DFT results

Cu2SiSe3 (space group P31) | r2SCAN+D4 | volume 20 Å³/atom
GeH$_{4}$ (germane) (space group P2$_{1}$2$_{1}$2$_{1}$) | HSE06+D3 | volume 13 Å³/atom
CuNbN2 (space group R-3m) | r2SCANh | volume 12 Å³/atom
Ca$_{3}$CdO$_{4}$ (space group Cmmm) | DFT (r2SCAN) | volume 14 Å³/atom
CeRu₂Ge₂ (space group I4/mmm) | DFT (r2SCAN) | volume 18 Å³/atom
AgTaWO$_{6}$ (space group Ima2) | hybrid DFT (HSE06) | volume 15 Å³/atom
FeCo$_{4}$Al$_{3}$ (space group Im$\bar{3}$m) | DFT (r2SCAN) | volume 11 Å³/atom
Th$_{2}$N$_{2}$Te (space group I4/mmm) | DFT (r2SCAN) | volume 22 Å³/atom [lab value: volume = 21.81 Å³/atom (diffraction)]